Simulation summary

| formula | symmetry | system | experimental value | functional | remark | result |
|---|---|---|---|---|---|---|
| orthorhombic ordered MgS0.5Se0.5 | No. 59 | - | - | HSE06@PBE | - | computed band gap 2.90 eV |
| tetragonal Ni12Sn3Bi | No. 123 | - | - | DFT-PBEsol | - | density of states within about 0.4 eV of the Fermi level 0.631 states/eV per atom; shear modulus (Hill average) 83.73 GPa; Young's modulus (Hill average) 218.1 GPa; elastic constant C11 274.8 GPa; elastic constant C12 137.9 GPa; elastic constant C13 140.0 GPa |
| trigonal SbSe2 | No. 164 | sheet, 2 layers thick | - | r2SCAN+D3(BJ) | - | cleavage energy 0.36 J/m2 |
| hexagonal FePdNi6 | No. 187 | manganese atom occupying a nickel lattice site (Mn_Ni) (site 1 of 2), 1 in every 18 substituted | - | DFT (r2SCAN) | - | density of states within about 0.4 eV of the Fermi level 0.927 states/eV per atom; spin polarisation near the Fermi level -67.20 %; net spin moment of the cell 26.22 μB; largest spin moment on one atom 3.678 μB |
| tetragonal Ca4FeO5(100) | No. 87 | 3.7 Å thick layer | - | DFT-PBEsol | - | electron affinity 2.30 eV |
| hcp Ag(10-11) | No. 194 | 6.6 Å thick layer | bulk Ag (Fm-3m): band gap = 0 eV (a metal, no gap) | DFT-PBEsol | - | computed band gap 0.00 eV |
| monoclinic Na2CoSnO4 | No. 10 | lead atom occupying a tin lattice site (Pb_Sn), 1 in every 4 substituted | - | DFT-PBEsol | doubtful | computed widest gap near the Fermi level 0.309 eV |
| Sr2CuO3 | Immm | Ag substituting for Sr, 1 in 10 | - | hybrid DFT (HSE06) | doubtful: it includes the strain energy of another functional's geometry | substitution energy 5.50 eV |
| monoclinic ordered SnSi0.5Ge0.5O3 | No. 12 | - | - | rev-vdW-DF2 | - | computed band gap 0.53 eV |
| NaPSe3 | P-1 | (100) surface, 17.6 Å film | - | DFT-PBEsol | - | electron affinity 4.30 eV |
| rhombohedral Ca4La | No. 166 | - | - | DFT (r2SCAN) | - | lattice constant a 3.856 Å; lattice constant c 48.80 Å |
| hexagonal HfNbCSn | No. 186 | - | - | DFT-PBEsol | - | bulk modulus 164 GPa |